Simulation summary

With PBEsol, we obtain for F2I2PdRb2 (Pmm2) an electron effective mass of 0.82 mₑ. Calculations on Hg2SeS (C2/m) with PBEsol (remark: without LO-TO splitting) yield a highest-frequency Γ mode without LO–TO splitting of 265 1/cm. Calculations on AsCdGaS (R3m) (ε_biax = +1% in the (0001) plane) with PET-OMAD-S+D3(BJ) (machine-learned potential) yield a cell volume per atom of 23 Å3/atom. With r²SCAN, we obtain for SrGeP2O8 (C2/m) (+1% uniaxial strain along [010]) a cell volume per atom of 12 Å3/atom. In experiments on unstrained SrGeP2O8 (C2/c), the volume is 12.17 Å³/atom (293 K, diffraction). Calculations on Ca2LaO6Ta (R-3) with CAM-B3LYP yield a calculated lowest direct bandgap of 8.670 eV. Calculations on BrCl3Cs2I2Pb2 (Amm2) with HSE06 yield a longest Br bond length in the first coordination shell of 3.031 Å. With MACE-MPA-0 (machine-learned potential), we obtain for La5YAu4Zn2 (I4mm) an incompressibility of 58 GPa. With r2SCAN+rVV10, we obtain for WC-type SeZr (P-6m2) a cell volume per atom of 20 Å3/atom. With r2SCAN+rVV10, we obtain for arsenopyrite-type AsFeTe a cell volume per atom of 18 Å3/atom. Calculations on rhombohedral Ca3O5Si (under biaxial strain of -3.6% in the (10-10) plane, other dimensions fixed) with HSE06 yield a calculated band-gap energy of 4.9 eV. With OFR2, we obtain for AlInTi3Zn (I4/mmm) a cell volume per atom of 16 Å3/atom. Calculations on IrLu (P63/mmc) (uniaxially strained by -2.4% along [0001]) with r²SCAN (remark: doubtful) yield an energy relative to the unstrained structure of 2.996 meV per atom.